Li2MgGeS4 (Pmn21); DFT-r2SCAN; computed E_gap 3.15 eV
cubic caesium calcium bromide; DFT-HSE06; computed E_gap 5.70 eV
CsNa2BP2 (I4/mmm); DD-RSH-CAM with spin-orbit coupling; computed E_gap 3.43 eV
TlSiH2Cl (P21/m); DFT-HSE06; computed E_gap 3.14 eV
Tl4SnS3 (No. 140); DFT-HSE06; computed E_gap 0.00 eV
Ba2LaBiO6 (No. 12); DFT-HSE06; computed E_gap 3.66 eV [experiment: optical gap = 1.77 eV (monoclinic double perovskite, powder, diffuse reflectance)]
Li2BeCl4 (No. 82); DD-r2SCANH; computed E_gap 9.66 eV
rock-salt potassium hydride; r2SCAN+rVV10; computed E_gap 3.82 eV
PdSiSe (No. 29); DFT-HSE06; computed E_gap 0.44 eV
CsPdBr3 (No. 12); DFT-HSE06; computed E_gap 2.53 eV
Sr2GaNbO6 (No. 166); DD-r2SCANH with spin-orbit coupling; computed E_gap 4.46 eV [experiment: Sr2GaNbO6 (I4/m): band gap = 3.8 eV (powder, diffuse reflectance)]
KLaSe2 (No. 166); DFT-HSE06; computed E_gap 2.99 eV
Li12ScF15 (No. 12); DFT-HSE06; computed E_gap 9.14 eV
CuCdSi3As5 (No. 1); DFT-HSE06; computed E_gap 1.32 eV
Ta3WS8 (No. 194); DFT-r2SCAN; computed E_gap 0.00 eV
RbTlBi2S4 (No. 5); G0W0 with spin-orbit coupling; computed E_gap 1.78 eV